FeRuIrAl [P4mm]; DFT-r2SCAN; volume: 13.3 Å³/atom
Hf7Si [P-6m2]; DFT-r2SCAN; volume: 20.9 Å³/atom
Li2Ni5MnO8 [P4122]; r²SCAN+U; volume: 8.9 Å³/atom
Ba4TaV3O12 [Immm]; DFT-r2SCAN; volume: 12.8 Å³/atom
YScF6 [P21/m]; DFT-r2SCAN; volume: 11.5 Å³/atom
Ni2CuSi2 [Pmc21]; DFT-r2SCAN; volume: 11.7 Å³/atom
IrP2O5 [Cmcm]; r²SCAN+rVV10; volume: 12.5 Å³/atom
TiSbTe4 [P2/c]; r²SCAN+rVV10; volume: 30.4 Å³/atom
Ac4Mn3PdO12 [R-3]; r²SCAN+U; volume: 12.8 Å³/atom
Sc2Fe [P-1]; DFT-r2SCAN; volume: 19.8 Å³/atom
Hg2Cd3Se5 [Imm2]; r²SCAN+rVV10; volume: 28.6 Å³/atom
Co2NbTe6 [P-3m1]; r²SCAN+rVV10; volume: 24.1 Å³/atom
AgInZrTe4 [C2]; r²SCAN+rVV10; volume: 32.3 Å³/atom
ZnGaSnSb3 [C2221]; r²SCAN+rVV10; volume: 30.2 Å³/atom
ZrTaN3 [Pba2]; DFT-r2SCAN; volume: 12.3 Å³/atom
MgGa2GeO6 [P-1]; DFT-r2SCAN; volume: 10.7 Å³/atom
LaSnSbO6 [P312]; r²SCAN+rVV10; volume: 14.2 Å³/atom
MgNiO2 [Fd-3m]; r²SCAN+U; volume: 9.2 Å³/atom
Hf3O5 [P-1]; DFT-r2SCAN; volume: 12.2 Å³/atom
orthorhombic NiSe2; r²SCAN+rVV10; volume: 18.4 Å³/atom [observed: NiSe2 (Pa-3): volume = 17.67 Å³/atom (diffraction)]
Nb3Fe10Ga7 [Immm]; DFT-r2SCAN; volume: 13.3 Å³/atom
HfNbFe3Rh [P63mc]; DFT-r2SCAN; volume: 14.6 Å³/atom
MnGeTeO6 [P321]; r²SCAN+U+rVV10; volume: 10.8 Å³/atom
CuFe2O4 [P-1]; r²SCAN+U; volume: 10.9 Å³/atom